First-principles data

With DFT (PBE), we obtain for FeMnSb₂O₆ (space group Cm) a mean bond length between the Sb site and its 3 nearest neighbours of 2.066 Å.
With DFT (PBE), we obtain for an atomically thin sheet of GeCrTe₃ (ε_biax = +1.2% in plane) a conduction-band effective mass of 0.63 m_e.
Calculations on CuPt-ordered GaP₀.₅As₀.₅ (space group R3m) (under biaxial strain of +0.75% in the (112̄0) plane) with DFT (PBEsol) (remark: without LO-TO splitting) yield a maximum zone-center phonon frequency (no LO-TO splitting) of 345 cm-1.
As measured, unstrained NaBr (Fm-3m) has a volume of 26.65 Å³/atom (305 K, diffraction). With r2SCAN+D3(BJ), we obtain for rocksalt NaBr (space group Fm3̄m) (under biaxial strain of -0.75% in the (111) plane) an atomic volume of 25 Å³ per atom.
Calculations on NiSi (space group Pmmn) (uniaxially strained by -2.25% along [100], zero transverse strain) with r2SCAN meta-GGA yield a lowest zone-center optical phonon frequency (negative if imaginary) of 188.2 cm-1.
Calculations on GaB₂N₂Sb (space group P3m1) with DFT (PBEsol) yield an atomic volume of 12 Å³ per atom.
Calculations on β′-RuNb (uniaxial [110] strain of -0.5%) with DFT (PBE) yield an average DOS within approximately ±0.2 eV of the Fermi level of 1.159 states/eV per atom, a Fermi-surface average of vF of 4.669 10⁵ m/s, an E_strain of 0.217 meV atom⁻¹ and a σ (uniaxial, tension positive) of -0.782 GPa.
With r2SCAN meta-GGA, we obtain for Cd2BiCl (space group P-6m2) (remark: doubtful: it includes the strain energy of another functional's geometry) a heat of formation of -0.4 eV atom⁻¹.